crystal, space group, case, functional, remark, highest zone-center phonon frequency [cm⁻¹], experiment
trigonal B2Al4P5As, "P3m1, no. 156", +0.75% biaxial strain in the (0001) plane, CHGNet 0.3.0 (machine-learned potential), without LO-TO splitting, 669, -
monoclinic ordered Ge0.5Sn0.5S0.75Se0.25, "Cm, no. 8", -, SevenNet-l3i5 (machine-learned potential), without LO-TO splitting, 244, -
orthorhombic Cs2PtF2Br2, "Pmm2, no. 25", -, SevenNet-0 (machine-learned potential), without LO-TO splitting, 415, -
monoclinic ordered Ga0.25Al0.75N, "C2/m, no. 12", -3% biaxial strain in the (001) plane, r2SCAN meta-GGA, without LO-TO splitting, 800, -
monoclinic TaWMoP3, "Cm, no. 8", -, DFT (PBEsol), without LO-TO splitting, 426, -
HfNb3P4, Pm-3m, -, DFT (PBEsol), without LO-TO splitting, 373, -
MgNi2In, P4/mmm, -, HSE06 hybrid DFT, without LO-TO splitting, 283, -
tetragonal AgLa2Y, "I-4m2, no. 119", on the lattice of MgLa2Y, PET-MAD-S 1.6 (machine-learned potential), without LO-TO splitting, 112, -
tetragonal Ta2Ag, "P4/nmm, no. 129", on the lattice of Ta2Pd, EAM (force field), without LO-TO splitting, 165, -
tetragonal HfSi3C4, "P-4m2, no. 115", -, DFT (PBEsol), without LO-TO splitting, 845, -
orthorhombic GaAl2P3, "Imm2, no. 44", at 8 GPa, r2SCAN meta-GGA, without LO-TO splitting, 495, -
triclinic GaPOS3, "P1, no. 1", +1.2% uniaxial strain along [001], r2SCAN meta-GGA, without LO-TO splitting, 980, -
In2GaAl2As5, Imm2, -, PET-MAD-S 1.6+D3(BJ) (machine-learned potential), without LO-TO splitting, 383, -
rhombohedral ordered In0.75Ga0.25Se, "R3m, no. 160", -1.5% biaxial strain in the (0001) plane, rVV10, without LO-TO splitting, 248, -
monoclinic Y2Ge2O7, "C2/m, no. 12", -1% biaxial strain in the (001) plane, CHGNet 0.3.0+D3(BJ) (machine-learned potential), without LO-TO splitting, 880, -
Ni4Au, R-3m, at 8 GPa, DFT (PBEsol), without LO-TO splitting, 316, -
cubic Ir7Cd, "Fm-3m, no. 225", -, PET-MAD-S 1.6 (machine-learned potential), without LO-TO splitting, 229, -
rhombohedral Sc4PdNi2Cu, "R-3m, no. 166", "+1% biaxial strain in the (10-10) plane, other dimensions held", MACE-MPA-0 (machine-learned potential), without LO-TO splitting, 203, -
cubic TiS2, Fd-3m, -, r2SCAN meta-GGA, without LO-TO splitting, 382, -
monoclinic ordered Cd0.5Zn0.5S0.25Te0.75, "Pm, no. 6", -, DFT (PBEsol), without LO-TO splitting, 248, -
monoclinic TiB3N4, "Pm, no. 6", -, DFT (PBEsol), without LO-TO splitting, 1238, -
epsilon-MoO3, -, +1.5% uniaxial strain along [001], optB88-vdW, without LO-TO splitting, 996, "unstrained MoO3 (Pnma): highest zone-centre phonon 996 cm⁻¹ (298 K, b_u Mo-O stretch, infrared)"
trigonal GaGeO3, "P-31m, no. 162", "-3.6% uniaxial strain along [11-20], other dimensions held", DFT (PBEsol), without LO-TO splitting, 800, -
cubic Sr2AlVO6, "Fm-3m, no. 225", -, DFT (PBEsol), without LO-TO splitting, 804, -
tetragonal ZrCuIn2, "P4/mmm, no. 123", -, MACE-MPA-0 (machine-learned potential), without LO-TO splitting, 190, -
tetragonal Sc2RuNi, "P4/mmm, no. 123", -, r2SCAN meta-GGA, without LO-TO splitting, 321, -
beta-PbO2, -, +2.4% biaxial strain in the (100) plane, DFT-LDA, without LO-TO splitting, 625, unstrained PbO2 (P42/mnm): highest zone-centre phonon 653 cm⁻¹ (Raman)
tetragonal MgTlAs, "P4/nmm, no. 129", -, r2SCAN meta-GGA, without LO-TO splitting, 268, -
tetragonal CoNi2Zn3, "P4/mmm, no. 123", -, r2SCAN meta-GGA, without LO-TO splitting, 263, -
orthorhombic ScGe, "Cmcm, no. 63", -, MACE-MPA-0 (machine-learned potential), without LO-TO splitting, 252, -
rhombohedral NiAgAl2, "R3m, no. 160", -, HSE06 hybrid DFT, without LO-TO splitting, 350, -
tetragonal ordered In0.8Al0.2As, "I-4, no. 82", -, PET-OMat-S (machine-learned potential), without LO-TO splitting, 317, -